Simulation summary

Formula	Space group	Case	Theory	Remark	Result	experiment
Co₃NiB₂	Fmm2, no. 42	-	vdW-DF-cx	-	total magnetic moment per atom 0.39 μ_B/atom	-
SnSi5Ge6	Pmm2	-	hybrid DFT (HSE06)	doubtful: the step to a band edge, which was taken from another method's bands, may not hold here	calculated energy band gap 0.74 eV	-
Sn2SSe3	C2/m	-	HSE06@PBE	-	calculated minimum vertical band gap 1.227 eV	-
Ta2Mo4CN5	P3m1	-	revPBE	doubtful: it includes the strain energy of another functional's geometry	ΔH_f -0.37 eV per atom	-
Ga₃In₃As₂Sb₄	Cm, no. 8	-	PET-OMAD-S (machine-learned potential)	-	ΔH_f -0.11 eV per atom	-
ordered Hf₀.₅Ti₀.₅WO₄	Cmmm, no. 65	-	DFT (LDA)	-	calculated energy band gap 0.00 eV	-
W₅HfSi₉	Fmm2, no. 42	-	DFT-PBE	-	crystallographic density D_x 10.37 g/cc; mean nearest-neighbour distance 2.607 Å; unit cell dimension a 4.624 Å; lattice parameter b 23.06 Å; c lattice constant 8.110 Å; mean Hf-site bond distance (CN = 10) 2.724 Å	-
ordered Sn₀.₂₅Ge₀.₅Si₀.₂₅O₂	Cmm2, no. 35	+2% biaxial (001) strain at constant perpendicular cell length	rigid-ion Morse (force field)	-	elastic strain energy 13.63 meV atom⁻¹; mean biaxial stress (tension positive) 10.51 GPa	-
Ba₂ZnS₃	Pnma, no. 62	-	WC	-	volume 25.7 A^3/atom	volume = 26.74 Å³/atom (diffraction)
Ni₄Sb₃S₅	R3, no. 146	-	DFT (r2SCAN)	-	crystallographic density D_x 6.251 g/cc; mean nearest-neighbour distance 2.317 Å; unit cell dimension a 8.373 Å; c lattice constant 9.980 Å; mean Sb-site bond distance (CN = 4) 2.527 Å	-
RuSi₂	Fm3̄m, no. 225	-	SCAN	-	volume 14.8 A^3/atom	-
YIn₂GaN₄	Cm, no. 8	-	DFT-PBE	-	v_t (polycrystal) 2.753 km/s; Debye temperature from elastic constants 368.7 K	-
wurtzite GaN	-	+2% biaxial (0001) strain at constant perpendicular cell length	PBE0@PBE	-	calculated energy band gap 3.52 eV	unstrained GaN (hexagonal, P63mc): band gap = 3.5 eV (0 K)
YScAlN₃	P2/c, no. 13	P = 15 GPa	DFT-PBEsol	-	volume 10.6 A^3/atom	-
Ga₇N₂P₅	R3m, no. 160	(0001) biaxial strain, ε = +1.5%	DFT (LDA)	-	elastic strain energy 4.961 meV atom⁻¹; mean biaxial stress (tension positive) 2.986 GPa	-
ordered Si₀.₅Ge₀.₅	P3m1, no. 156	-	DFT (r2SCAN)	-	Debye temperature from elastic constants 475.9 K	-
Mn₂PBr	Cm, no. 8	under uniaxial strain of -1% in the [100] direction	DFT (r2SCAN)	-	total magnetic moment per atom 0.00 μ_B/atom	-
WAl	Cmcm, no. 63	-	LAK	-	DOS near E_F (about ±0.2 eV) 0.538 states/eV per atom; average electron speed at the Fermi level 4.154 10⁵ m/s	-
ordered CoSi₀.₂₅Ge₀.₇₅	R3, no. 146	(0001) biaxial strain, ε = +1%	DFT-PBEsol	-	volume 11.8 A^3/atom	-
In₃PSb₂	I4̄m2, no. 119	-	MACE-MPA-0 (machine-learned potential)	-	elastic stiffness coefficient c44 26.27 GPa	-
ordered W₀.₅Mo₀.₅Se₂	Pmmn, no. 59	(010) biaxial strain, ε = +1%	PBE+D3(BJ)	-	first-shell Mo bond distance (max.) 2.541 Å; (010) out-of-plane strain -0.387 %	-
GaB₂AsSb₂	Imm2, no. 44	-	DFT (r2SCAN)	-	ΔH_f 0.11 eV per atom	-
Ca₂AlTaO₆	P4/mmm, no. 123	lattice fixed to that of Pb₂AlTaO₆	DFT-PBE	-	calculated energy band gap 1.80 eV	-
Mn₆OsPtN₂	P4/mmm, no. 123	-	DFT-PBE	doubtful	ΔH_f -0.26 eV per atom	-
Hg₃SeTe₂	P3m1, no. 156	ε = -3.6% along [0001], all other strain components zero	DFT (LDA)	-	elastic strain energy 10.40 meV atom⁻¹; uniaxial tensile stress (negative in compression) -2.914 GPa	-
bcc In	-	-	CHGNet 0.3.0 (machine-learned potential)	-	volume 28.1 A^3/atom	In (I4/mmm): volume = 25.49 Å³/atom (diffraction)
ordered Zr₂In₀.₅Al₀.₅N	P6̄m2, no. 187	(0001) biaxial strain, ε = +1%	PET-OMAD-S (machine-learned potential)	-	elastic strain energy 2.553 meV atom⁻¹; mean biaxial stress (tension positive) 2.392 GPa	-
MoC	P6₃mc, no. 186	-	DFT (LDA)	-	DOS near E_F (about ±0.2 eV) 0.417 states/eV per atom; total-energy difference E − E_P3m1 -55.68 meV atom⁻¹	-
RuCo2Cu	Cm	+3% biaxial strain in the (100) plane, other dimensions held	DFT-PBE	-	calculated energy band gap 0.00 eV	-
hexagonal InN	-	-	PW91	-	elastic stiffness coefficient c44 46.48 GPa; ν_VRH 0.312; Vickers hardness predicted by an empirical model 7.942 GPa; longitudinal acoustic velocity (polycrystalline average) 5.380 km/s; v_t (polycrystal) 2.812 km/s; Debye temperature from elastic constants 371.1 K	nanoindentation hardness = 8.8 GPa (295 K, nanoindentation on the basal faces), Debye temperature = 660 K (298 K); InN (P63mc): C44 = 55 GPa (film, grazing-incidence inelastic x-ray scattering)
CdI2-type SnSe₂	-	-	PBE+D3(BJ)	-	G_H 19.65 GPa; VRH Young's modulus 49.54 GPa; elastic stiffness coefficient c11 102.6 GPa; elastic stiffness coefficient c12 28.32 GPa; elastic stiffness coefficient c13 18.00 GPa	-
GeSiCSn	P4̄m2, no. 115	-	DFT (LDA)	-	ΔH_f 0.54 eV per atom	-